CuBiOTe (space group P4/nmm), neutral Bi vacancy, 32-atom cell by TPSS => density of states within about 0.4 eV of the Fermi level 0.255 states/eV per atom
W2MoSi6 (space group C2/m), (100) surface, 7.8 Å film by GGA-PBEsol => mean distance to the nearest neighbour 2.539 Å, distance between the film's outermost nuclei 6.345 Å, shortest distance between two atoms 2.525 Å
BiSb3Se4Te2, atomically thin sheet by r2SCAN meta-GGA => theoretical band gap 1.08 eV
Mn2CoPd (space group P4/mmm) by vdW-DF2 => density of states within about 0.2 eV of the Fermi level 0.463 states/eV per atom, mean Fermi velocity 3.748 10⁵ m/s, spin polarisation near the Fermi level 50.40 %, largest spin moment on one atom 3.568 μB
delafossite silver aluminum oxide (space group R-3m) by SevenNet-l3i5 (machine-learned potential) => volume 11.4 Å³/atom; vs experiment: AgAlO2 (P63/mmc): volume = 11.09 Å³/atom (diffraction)
Ga4AlSb5 (space group Imm2) by r2SCAN meta-GGA (remark: doubtful) => theoretical band gap 0.66 eV; vs experiment: Al0.2Ga0.8Sb (alloy, F-43m): band gap = 0.94 eV (300 K, cast ingot, p-type 8.6e17 to 2.8e18 cm-3, optical)
TiSn2Se6 (space group R-3), sheet, 2 layers by PBE+D3(BJ) => work function 5.91 eV
Zn3CdSn2O8 (space group Pm), neutral vacancy on the zinc sublattice (site 1 of 3), relative to the pure elements, supercell of 28 atoms by r2SCAN meta-GGA (remark: doubtful: the cell isn't fully relaxed) => formation energy 5.30 eV
Sc2GaN3 (space group I4/mmm), gallium-site zinc, 1 out of 5 by MACE-MPA-0 (machine-learned potential) => substitution energy 0.41 eV
CaZn2As2 (10-11) (space group P-3m1), slab thickness = 9.7 Å by HSE06@PBE => theoretical band gap 1.50 eV
Ge5SiN8 (space group I-4) by PET-MAD-S 1.6 (machine-learned potential) => elastic constant C44 171.4 GPa, Poisson's ratio (Hill average) 0.273, Vickers hardness (empirical estimate) 17.75 GPa
Nb3W3C5 (space group Cm) by GGA-PBE => density of states within about 0.4 eV of the Fermi level 0.410 states/eV per atom
CSi3 (space group Pm), Al substituting for Si (site 9 of 9), 1 in 18 by optB86b-vdW (remark: doubtful: it includes the strain energy of another functional's geometry) => substitution energy -0.79 eV
GaAlNAs (11-20) (space group P3m1), slab thickness = 7.0 Å by r2SCAN meta-GGA => electron affinity 3.76 eV
LiAlO2 (lithium aluminum oxide) (space group P41212), (001)-oriented surface, slab thickness = 7.8 Å by GGA-PBEsol => electron affinity 2.55 eV
diamond cubic Si (space group Fd-3m), (110) surface, 17.4 Å film, hydrogen-capped by DFT-LDA => ionization energy 4.59 eV
AgIn (100) (space group C2/m), slab thickness = 9.6 Å by WC => theoretical band gap 0.00 eV
InGaPAs (11-20) (space group R3m), slab thickness = 8.1 Å by HSE06 hybrid DFT => theoretical band gap 1.86 eV
Hf2ZrS6 (space group C2/m), atomically thin sheet, 1 ML by optB88-vdW (remark: doubtful) => mean electron effective mass 0.46 m_e
cubic Laves phase ZrV2, zirconium-site tungsten, 1 out of 8 by GGA-PBE (remark: doubtful) => density of states within about 0.4 eV of the Fermi level 1.605 states/eV per atom
NiCu3 (space group Pmmm) by r2SCAN meta-GGA => mean Fermi velocity 5.172 10⁵ m/s
Cu2Sb (space group P4/nmm), (100) surface, 8.1 Å film by revPBE (remark: doubtful: it includes the strain energy of another functional's geometry) => surface energy 0.65 J/m2
In3AsP2 (space group P4mm) by PET-OMat-S (machine-learned potential) => shear modulus (Hill average) 27.29 GPa, Young's modulus (Hill average) 69.25 GPa, highest zone-centre vibration of the computed cell 307.6 cm⁻¹
In3Al2P3As2 (010) (space group Cm), slab thickness = 4.1 Å by HSE06@PBE => ionization energy 5.88 eV